At the DFT-PBEsol level, orthorhombic antimony(III) selenide shows a static k value of 80.3. As measured, it has a static permittivity of 110 (at 10 GHz, approximate).
At the PBE+D3 level, Pb [Fm-3m] shows a lattice parameter along the a axis of 4.960 angstrom. As measured, it has a = 4.95 Å (cF4, 298 K).
At the revTPSS level, Cd12Ge17B8O58 [P-4] shows a lattice parameter along the a axis of 15.029 angstrom and a unit-cell parameter c of 4.747 angstrom. As measured, it has a = 14.928, c = 4.697 Å (293 K, diffraction).
According to DFT-r2SCAN, Heusler Ru2HfSn has a ΔE_f of -0.68 eV/atom.
At the r2SCAN+rVV10 level, sodium lutetium sulfide [R-3m] shows a mean atomic volume of 21.3 Å³ per atom. Experimentally, it has a volume of 21.69 Å³/atom (300 K, diffraction).
According to B3LYP, skutterudite cobalt triphosphide has an aggregate shear modulus of 125 GPa, a Young's modulus (isotropic average) of 285 GPa, an isotropic Poisson's ratio of 0.144, a single-crystal elastic constant C11 of 310 GPa, a single-crystal elastic constant C12 of 45.1 GPa and a single-crystal elastic constant C13 of 45.1 GPa.
At the HISS level, alpha-strontium aluminate (geometry optimized with r2SCAN) shows a computed E_gap of 6.89 eV. Experimentally, SrAl2O4 (P21) has an optical gap of 6.5 eV (onset of fundamental absorption in VUV spectra).
At the revPBE+D3 level, strontium metatantalate [Pnma] shows a ΔE_f of -2.95 eV/atom.
According to DFT-PBEsol, Cu2ZnSnS4 [I-4] has a lattice parameter along the a axis of 5.374 angstrom and a unit-cell parameter c of 10.753 angstrom. When it is measured, a = 5.432, c = 10.831 Å (295 K, neutron powder Rietveld refinement).
At the DFT-HSE06 level, barium pentatitanate [P2_1/c] shows a lattice parameter along the a axis of 7.527 angstrom, a lattice parameter b of 14.060 angstrom, a unit-cell parameter c of 9.937 angstrom and an interaxial angle β of 130.31 deg.
According to SCAN, zinc telluride has an aggregate shear modulus of 25.3 GPa, a Young's modulus (isotropic average) of 64.8 GPa, an isotropic Poisson's ratio of 0.281, a single-crystal elastic constant C11 of 71.6 GPa, a single-crystal elastic constant C12 of 38.3 GPa and a single-crystal elastic constant C13 of 38.3 GPa. Measurements on ZnTe (F-43m) find a shear modulus of 23.5 GPa, a Young's modulus of 60 GPa (polycrystal, 298 K), a Poisson's ratio of 0.3 (isotropic average of measured elastic constants), a C11 of 71.34 GPa (cubic, single crystal, 298 K, constant E) and a C12 of 40.8 GPa (zincblende, 298 K).
According to revTPSS, calcite-type ferrous carbonate has a mean atomic volume of 9.7 Å³ per atom. Experiment gives it a volume of 9.76 Å³/atom (diffraction).
According to B3LYP, CsTmCdTe3 [Cmcm] has a mean atomic volume of 40.7 Å³ per atom. Experimentally, it has a volume of 36.54 Å³/atom (293 K, diffraction).
According to revTPSS, Reuss's bound, as under hydrostatic pressure, CrVO4-type indium vanadate has a K_0 of 72 GPa. In experiments on InVO4 (Cmcm), the bulk modulus is 69 GPa (powder, synchrotron X-ray diffraction in a diamond-anvil cell).
At the revTPSS level, α-divanadium carbide shows a longitudinal sound velocity of 8.54 km s⁻¹, a transverse sound velocity of 4.65 km s⁻¹ and a T_Debye of 700 K. Experiment gives V2C (phase not stated) a Debye temperature of 490 K (calorimetric, low-temperature specific heat).
At the HSEsol level, cattierite (cobalt disulfide) shows a K_0 of 104 GPa. In experiments on it, the bulk modulus is 118.3 GPa (cattierite, single crystal, isothermal, linear P-V fit to 3.6 GPa, static compression).
At the LAK level, K4Nb2S11 [Pca2_1] shows a lattice parameter along the a axis of 13.281 angstrom, a lattice parameter b of 7.440 angstrom and a unit-cell parameter c of 18.147 angstrom. In experiments on it, a = 13.107, b = 7.471, c = 17.966 Å (293 K, diffraction, on the paper's own axes).
At the r2SCAN+D4 level, A15 V3Sn [Pm-3n] shows a mean atomic volume of 15.7 Å³ per atom. Measurements on it find a volume of 15.23 Å³/atom (diffraction).
At the optB88-vdW level, indium(III) nitride shows a lattice parameter along the a axis of 3.570 angstrom and a unit-cell parameter c of 5.780 angstrom. As measured, InN (P63mc) has a = 3.545, c = 5.703 Å (wurtzite, 298 K).
At the r2SCAN+D4 level, manganosite (manganese monoxide) (remark: without LO-TO splitting) shows a highest optical phonon frequency at Γ of 239 cm-1. Experiment gives it a highest zone-centre phonon of 267 cm⁻¹ (295 K, infrared reflectivity).
At the r2SCAN+D3 level, Ba2SmInSe5 [Cmc21] shows a lattice parameter along the a axis of 4.300 angstrom, a lattice parameter b of 18.922 angstrom and a unit-cell parameter c of 13.339 angstrom. When Ba2SmInSe5 (Cmc21) is measured, a = 4.287, b = 18.805, c = 13.25 Å (153 K, diffraction, on the paper's own axes).
At the B3LYP level, lithium nitrate [R-3c] shows a mean atomic volume of 9.9 Å³ per atom.
According to HSE06, corrected for spin-orbit coupling, osmium ditelluride [Pa-3] has a computed direct band gap of 0.44 eV.
According to AM05, IrGe [Pnma] has a lattice parameter along the a axis of 5.548 angstrom, a lattice parameter b of 3.535 angstrom and a unit-cell parameter c of 6.242 angstrom. As measured, IrGe (Pnma) has a = 5.611, b = 3.49, c = 6.281 Å (diffraction, on the paper's own axes).
At the vdW-DF2 level, β-lead(IV) oxide [P4_2/mnm] shows a ΔE_f of -0.96 eV/atom. In the lab, it shows a formation enthalpy of -276.65 kJ/mol (298 K).
According to r2SCAN-L, cadmium telluride has a mean atomic volume of 35.5 Å³ per atom. Experiment gives it a volume of 34.01 Å³/atom (diffraction).
At the r2SCAN+rVV10 level, BiCu3O2(SeO3)2Cl francisite shows a cohesive energy of 3.94 eV/atom.
At the DFT-r2SCAN level, hydrated lime [P-3m1] shows a cohesive energy of 4.49 eV/atom. When it is measured, the cohesive energy is 2097.9 kJ/mol, or 4.3487 eV per atom (298.15 K, enthalpy of atomisation at 298 K).
At the DFT (LDA) level, Yb2Ni12P7 [P-6] shows a net magnetic moment μ of 0.00 μB/atom.
At the DFT-PBE level, chalcopyrite-type ZGP shows a lattice parameter along the a axis of 5.502 angstrom and a unit-cell parameter c of 10.843 angstrom. Measurements on ZnGeP2 (I-42d) find a = 5.465 Å.
According to r2SCAN0, molybdenum pentafluoride [C2/m] has a net magnetic moment μ of 0.00 μB/atom.
At the PBE+D3 level, α-BiBO [C2] shows an aggregate shear modulus of 28.1 GPa, a Young's modulus (isotropic average) of 70.3 GPa, an isotropic Poisson's ratio of 0.249, a single-crystal elastic constant C11 of 204 GPa, a single-crystal elastic constant C12 of 65.2 GPa and a single-crystal elastic constant C13 of 64.8 GPa.